Task: estimate the r2SCAN result for Al₂CaO₄ [P2₁/c, no. 14] (spin-paired calculation).
Answer: density 3.00 g/cm³ and cohesive energy 6.26 eV/atom
Experimentally, Al2CaO4 (P21/c) has a density of 2.981 g/cm³ (298 K).

Task: estimate the r2SCAN0 result for anatase-type ZrO₂.
Answer: calculated least direct gap 7.00 eV, density 4.82 g/cm³ and energy above competing phases 48 meV/atom
As measured, ZrO2 (monoclinic, P21/c) has a smallest direct gap of 5.3 eV (electron energy loss spectroscopy). As measured, ZrO2 (phase not stated) has a density of 5.8 g/cm³ (fused material).

Task: estimate the r2SCAN result for AlCuPt₂ [P4/mmm, no. 123].
Answer: shear modulus 82 GPa and Young's modulus 217 GPa

Task: estimate the r2SCAN+rVV10 result for the (0 1 1) GeTe surface [Pnma, no. 62].
Answer: surface energy 0.33 J/m²

Q: What does r2SCAN+rVV10 give for a neutral S vacancy in Hg2Cd3SeS4 [I-4m2]?
A: The change of the net moment by a vacancy is 0.00 μB.

Q: What does r2SCAN give for PtNi₂ [I4/mmm, no. 139]?
A: The formation energy is -0.06 eV per atom.

Q: What does HSE06 give for ZrBa₄O₆ [R3̄c, no. 167]?
A: The calculated least direct gap is 4.58 eV.

Task: estimate the r2SCANh result for Sn₂CaTe₃ [Immm, no. 71].
Answer: net magnetic moment 0.00 μB per atom

Task: estimate the r2SCAN result for Pd₅Fe₂ [C2/c, no. 15].
Answer: formation energy -0.13 eV per atom

Q: What does r2SCAN+rVV10 give for beta-HfNBr?
A: The formation energy is -1.96 eV per atom.

Task: estimate the r2SCAN result for Mo₄N₅ [C2/m, no. 12].
Answer: volume 10.2 Å³ per atom

Q: What does r2SCAN+rVV10 give for Cd5(SH)S4Cl [Pmn21]?
A: The volume is 23.9 Å³ per atom.

Q: What does HSE06 give for HfLa₂O₅ [C2/c, no. 15]?
A: The formation energy is -3.59 eV per atom.

Task: estimate the r2SCAN+rVV10 result for CsAt [Pm3̄m, no. 221].
Answer: volume 50.0 Å³ per atom

Q: What does r2SCAN give for In6MoO12 [R-3]?
A: The net magnetic moment is 0.00 μB per atom.

Task: estimate the r2SCAN result for ordered Mg₀.₇₅Zn₀.₂₅O [Pm3̄m, no. 221].
Answer: electronic permittivity by r2SCAN 3.43

Task: estimate the HSE06 result for RbLa2PS2 [P-3m1].
Answer: calculated band gap 1.74 eV

Q: What does PBEsol give for delafossite CuAlO2 [R-3m]?
A: The formation energy is -2.11 eV per atom.

Q: What does r2SCAN give for Zr27C26 [Fm-3m]?
A: The formation energy is -1.00 eV per atom.

Task: estimate the r2SCAN result for TaNaN₂ [Fd3̄m, no. 227].
Answer: calculated band gap 0.42 eV

Task: estimate the r2SCAN result for the (1 1 1) IrOsVMg surface [F4̄3m, no. 216].
Answer: surface energy 3.02 J/m²

Task: estimate the r2SCAN result for Sc₆Ba₅O₁₄ [Cmc2₁, no. 36].
Answer: bulk modulus 63 GPa

Task: estimate the r2SCAN result for CoFeTi [Imma, no. 74].
Answer: bulk modulus 157 GPa

Q: What does r2SCAN give for Mo₃TaSi₈ [P4/mmm, no. 123]?
A: The formation energy is -0.43 eV per atom.

Q: What does r2SCAN give for beta-BiKSe₂?
A: The shear modulus is 22 GPa and the Young's modulus is 54 GPa.

Task: estimate the r2SCAN+rVV10 result for AlSbO₃ [P6₃22, no. 182].
Answer: calculated band gap 2.96 eV

Task: estimate the r2SCAN result for a neutral missing erbium atom in RhEr₂Si₃ [Fddd, no. 70] (under erbium-rich conditions).
Answer: formation energy 4.77 eV

Q: What does HSE06 give for Cu4ZnSi2S7 [Cc]?
A: The net magnetic moment is 0.00 μB per atom.

Q: What does r2SCAN give for the (0 1 0) ordered Hf₀.₅Zr₀.₅NI₀.₅Br₀.₅ surface [P2, no. 3]?
A: The surface energy is 0.02 J/m².

Task: estimate the r2SCAN result for transjordanite (Ni₂P).
Answer: density 7.54 g/cm³, energy above competing phases 33 meV/atom, cohesive energy 4.72 eV/atom and states at Fermi level 0.64 per eV per atom
When it is measured, the density is 7.2 g/cm³ (pycnometry).

Task: estimate the r2SCAN+rVV10 result for a neutral missing tellurium atom in RuTeS [P2₁/c, no. 14] (under tellurium-rich conditions).
Answer: formation energy 3.73 eV

Q: What does a learned potential, on slabs that it relaxed and DFT didn't give for Pd₂LaBa [Pmmn, no. 59]?
A: The mean surface energy of the equilibrium shape, from slabs that a learned potential relaxed and DFT didn't is 0.61 J/m², the share of the equilibrium shape on its main form of face, from slabs that a learned potential relaxed and DFT didn't is 49 %, the flatness of the equilibrium shape, from slabs that a learned potential relaxed and DFT didn't is 2.12, the elongation of the equilibrium shape, from slabs that a learned potential relaxed and DFT didn't is 1.01 and the sphericity of the equilibrium shape, from slabs that a learned potential relaxed and DFT didn't is 0.82.